Calculated properties

According to DFT-HSE06, Sb2O3 (space group P63mc) has a calculated E_gap of 1.62 eV. Experiment gives Sb2O3 (senarmontite, Fd-3m) a band gap of 4.2 eV.
At the r²SCAN-L level, B2 NiTi (space group Pm-3m) (at 8 GPa) shows a reflectance (589 nm) of 34.16 %, a refractive index n (λ = 589 nm) of 3.207, an extinction coefficient κ (λ = 589 nm) of 1.336, a refractive index n (λ = 193 nm) of 0.797 and an extinction coefficient κ (λ = 193 nm) of 1.892.
According to BEEF-vdW, TaPtS2Se2 (space group Cm) (remark: doubtful: it includes the strain energy of another functional's geometry) has a heat of formation of -0.56 eV/atom.
At the evGW@r²SCAN level, Ca2ZrSnO6 (space group Pmm2) shows a calculated minimum direct band gap of 5.757 eV.
At the DFT-PBEsol level, BaCa3Se4 (space group Cmmm) (on the lattice of BaCa3S4) shows a calculated E_gap of 1.41 eV.
At the rSCAN level, Cu2AlGaSe4 (space group I-4) shows an atomic volume of 21.7 A^3/atom.
According to OFR2, SbS (space group F-43m) has a near-Fermi-level density of states (DOS, window half-width ≈ 0.2 eV) of 0.732 states/eV per atom and an avg. Fermi velocity v_F of 6.054 10⁵ m/s.
At the DFT-PBEsol level, Ir2Rh4Al3Ga3 (space group Pmmm) (+0.8% uniaxial strain along [100]) (remark: doubtful: the average over energy may be far from the value at the Fermi level itself, and can even change the other way) shows a near-Fermi-level density of states (DOS, window half-width ≈ 0.4 eV) of 0.365 states/eV per atom.
According to TM, VFePdNi (space group P2/m) has a net magnetic moment μ of 0.67 μB/atom.
According to DFT-PBEsol, zinc-blende CdSe (space group F-43m) has an electron effective mass m* of 0.05 m_e. As measured, CdSe (F-43m) has an electron mass of 0.119 m_e (film, doped, 10.5 nm, 4.2 K, cyclotron resonance).
According to HSE12, Nb4WCr3N4 (space group Amm2) has a calculated E_gap of 0.00 eV.
At the rev-vdW-DF2 level, ZnO (space group P3m1) shows a calculated E_gap of 0.64 eV. As measured, ZnO (phase not stated) has a band gap of 3.2 eV (probably optical gap).
According to DFT-HSE06, TiCrP (space group P-62m) has an atomic volume of 12.4 A^3/atom. Measurements on it find a volume of 12.96 Å³/atom (diffraction).
At the DFT-r2SCAN level, HfTi3Si4 (space group Pmmm) (-3% uniaxial strain along [100], other dimensions held) shows a strain energy of 10.41 meV per atom and a uniaxial stress (tension positive) of -7.276 GPa.
At the GW (G₀W₀@r²SCAN) level, C6H12Te2 (space group P-1) (on the lattice of C6H12Se2) shows a calculated minimum direct band gap of 2.835 eV.
According to TM, Ag2Hg2TiS4 (space group I-42m) has a heat of formation of -0.24 eV/atom.
At the EAM (force field) level, Ti2Cu3 (space group P4/nmm) (+1.2% biaxial strain in the (001) plane) (remark: doubtful: it relaxed to a cell whose proportions differ from the given one's by over 8%) shows an atomic volume of 14.3 A^3/atom. Experiment gives unstrained Ti2Cu3 (P4/nmm) a volume of 13.67 Å³/atom (diffraction).
According to DFT-PBEsol, KSiO2H (space group Cmcm) has an atomic volume of 24.0 A^3/atom.
At the r²SCAN+SOC level, LuZr8 (space group P6/mmm) shows a near-Fermi-level density of states (DOS, window half-width ≈ 0.2 eV) of 0.615 states/eV per atom.
According to EAM (force field), Ti5TaCo6 (space group Cmmm) has a lowest optical phonon frequency at Γ (imaginary shown as negative) of 13.70 cm^-1.
At the DFT-r2SCAN level, ZrFeCo (space group Imma) shows a calculated E_gap of 0.00 eV.
According to DFT-PBEsol, FeCoSn (space group P3m1) has a heat of formation of 0.01 eV/atom.
According to DFT (LDA), molysite (FeCl3) (space group R-3) (remark: not the ground state; doubtful: the smearing may have much effect on the result) has a net magnetic moment μ of 1.21 μB/atom.
According to r²SCAN-L, Cs2PbZn2S4 (space group C2/m) (+1.6% biaxial strain in the (001) plane) has an atomic volume of 28.2 A^3/atom.
According to MACE-MPA-0 (machine-learned potential), Fe2P (space group I4/mcm) has an atomic volume of 10.8 A^3/atom. Measurements on Fe2P (P-62m) find a volume of 11.46 Å³/atom (diffraction).
According to DFT-HSE06, Nb2TaSiGe5 (space group C2) (+2.4% biaxial strain in the (001) plane) has an atomic volume of 16.3 A^3/atom.
At the LC-ωPBE+SOC level, Ba2AuP (space group R3m) (remark: without LO-TO splitting) shows an ω_max(Γ) of 211 cm^-1.
According to DFT-HSE06, Cs2SrBe2F8 (space group R-3m) has a heat of formation of -3.43 eV/atom.
At the optB88-vdW level, LaGa2Si2 (space group P-3m1) shows a heat of formation of -0.35 eV/atom.
At the MACE-MPA-0 (machine-learned potential) level, Ca3SeO6 (space group R-3) shows a heat of formation of -2.30 eV/atom.
At the CHGNet 0.3.0 (machine-learned potential) level, cubic Laves phase UAl2 (+3% uniaxial strain along [001], other dimensions held) shows a strain energy of 3.827 meV per atom and a uniaxial stress (tension positive) of 2.150 GPa.
At the DFT-r2SCAN level, HfTiSi2C4 (space group P3m1) shows an atomic volume of 12.4 A^3/atom.